Computed values

Q: What does WC give for Ba2ZrSnO6 (#123) (+0.5% [100] uniaxial strain)?
A: The volume is 14.6 Å³ per atom.

Q: What does MEAM (force field) give for Al (#229)?
A: The volume is 16.8 Å³ per atom.
In the lab, Al (Fm-3m) shows a volume of 16.41 Å³/atom (diffraction).

Q: What does MACE-MPA-0 (machine-learned potential) give for Li6S2HI (C2) (+1.5% biaxial strain in the (001) plane)?
A: The volume is 18.7 Å³ per atom.

Task: estimate the AM05 result for 2H-Ag.
Answer: volume 16.7 Å³ per atom
In the lab, it shows a volume of 17.81 Å³/atom (diffraction).

Task: estimate the r²SCAN result for SrAl2PbO6 (P4/mmm) (at 2 GPa).
Answer: volume 10.6 Å³ per atom

Q: What does PBEsol give for CoPd (P3m1) (spins ferromagnetic)?
A: The volume is 12.7 Å³ per atom.

Q: What does PBEsol give for Ga4Cl7 (#166) (at 4 GPa)?
A: The volume is 21.9 Å³ per atom.

Task: estimate the r²SCAN result for LaInSb (#109).
Answer: volume 31.2 Å³ per atom

Q: What does PBEsol give for AgCuS (#63) (at 20 GPa)?
A: The volume is 13.1 Å³ per atom.
In experiments on AgCuS (Cmcm) at ambient pressure, the volume is 18.00 Å³/atom (diffraction).

Task: estimate the PET-OMAD-S (machine-learned potential) result for WMoO6 (P4/mmm) (at 6 GPa).
Answer: volume 13.4 Å³ per atom

Q: What does SevenNet-l3i5 (machine-learned potential) give for Ge4SnS3Te2 (#107)?
A: The volume is 25.1 Å³ per atom.

Task: estimate the EAM (force field) result for L12 Ni3Au.
Answer: volume 12.4 Å³ per atom